Simulation summary

Calculations on TmZnAl (P6_3/mmc, no. 194) with r2SCAN yield a mean atomic volume of 20.3 Å^3/atom.
Calculations on SrPdCu4 (P-6m2, no. 187) (+0.75% biaxial strain in the (0001) plane) with PET-MAD-S 1.6 (machine-learned potential) yield a mean atomic volume of 16.4 Å^3/atom.
Calculations on MgAuP (P6_3/mmc, no. 194) (at 12 GPa) with vdW-DF2 yield a mean atomic volume of 17.4 Å^3/atom.
With PBEsol, we obtain for PbHg2Se2Te (Immm, no. 71) a mean atomic volume of 26.3 Å^3/atom.
Calculations on TiMo4Al (C2/m, no. 12) with PBEsol yield a mean atomic volume of 15.3 Å^3/atom.
Calculations on Sc2Ni2Zn (Immm, no. 71) (-1.5% biaxial strain in the (010) plane) with PET-OMAD-S (machine-learned potential) yield a mean atomic volume of 15.1 Å^3/atom.
Calculations on WAlO4 (Cmmm, no. 65) with PBEsol yield a mean atomic volume of 9.9 Å^3/atom. Experimentally, WAlO4 (C2/m) has a volume of 9.78 Å³/atom (diffraction).
Calculations on MgLi2SiS4 (I-42m) with PET-OMat-S (machine-learned potential) yield a mean atomic volume of 20.3 Å^3/atom.
Calculations on Ba2Mg2Sb3 (C2/m, no. 12) (+1% uniaxial strain along [001]) with r2SCAN yield a mean atomic volume of 34.8 Å^3/atom.
Calculations on SnTe3 (P4/nmm, no. 129) with PET-OMAD-S (machine-learned potential) yield a mean atomic volume of 30.9 Å^3/atom.
Calculations on Pb6CdSTe6 (R3m, no. 160) (+0.5% biaxial strain in the (0001) plane) with PBEsol yield a mean atomic volume of 31.4 Å^3/atom.
Calculations on Mo4Cu3 (Fmmm) with r2SCAN yield a mean atomic volume of 13.9 Å^3/atom.